Calculated properties

At the optB86b-vdW level, Mg3MoP4 [Pmn2_1] shows a calculated min. direct gap of 0.909 eV. At the PET-MAD-S 1.6 (machine-learned potential) level, InBN2 [P-4m2] (-0.75% biaxial strain in the (110) plane) shows a strain energy of 1.326 meV per atom and a mean in-plane stress σ∥ (positive = tensile) of -2.841 GPa. At the r²SCAN+rVV10 level, cubic cadmium peroxide [Pa-3] shows an atomic volume of 12 Å^3/atom. According to PBEsol, Zn2Sn2BiP2As [C2] has an average distance from P to its 4 nearest neighbors of 2.473 Å and an average distance from Bi to its 4 nearest neighbors of 2.762 Å. According to r²SCAN, BaMg2Ag4 [I4/mmm] has an e-ph resistivity at 300 K (I ∥ ab) of 19.57 uOhm cm, a phonon-limited resistivity along the c axis at 300 K of 17.87 uOhm cm, a λep of 0.258 and a 300 K electron mean free path of 12.55 nm. According to DD-r²SCANH, NaSr2InI2Br4 [P1] (at 1 GPa) has a calculated min. direct gap of 5.155 eV. At the r²SCAN+rVV10 level, PbTi4O9 [C2] shows an atomic volume of 14 Å^3/atom. According to PBEsol, AgAuAl2O4 [P-6m2] has a wavenumber of the lowest-lying optical phonon at the Brillouin zone centre (negative if imaginary) of 59.84 cm-1, a mean high-frequency relative permittivity of 7.355, a lattice thermal conductivity at 300 K, averaged over x, y and z of 35.70 W/(m·K), a lattice thermal conductivity perpendicular to the c axis at 300 K of 41.42 W/(m·K), a lattice thermal conductivity κL along c at 300 K of 24.27 W/(m·K) and an isotropic average of the lattice thermal conductivity tensor at 300 K in the absence of isotopic disorder of 35.96 W/(m·K). At the r²SCAN level, HfZr2Se3Te3 [P31m] shows an electronic density of states near the Fermi level (within about 0.4 eV) of 0.181 states/eV per atom. At the r²SCAN+rVV10 level, LuInV2O8 [I-4m2] (remark: doubtful: the cell and its end members may not have kept one structure) shows a ΔH_mix relative to LuVO4 (I41/amd) and InVO4 (I41/amd) of 6.355 meV per atom. At the HSE06 level, orthorhombic yttrium indium oxide (+1.5% shear strain between [001] and [010]) shows a calculated bandgap energy of 4.3 eV. In experiments on unstrained YInO3 (P63cm), the band gap is 3.8 eV (powder, diffuse reflectance edge). According to PBEsol, TiZr3Ga2 [Fmm2] (on the lattice of HfZr3Ga2) has an intrinsic resistivity at 300 K of 51 uOhm cm.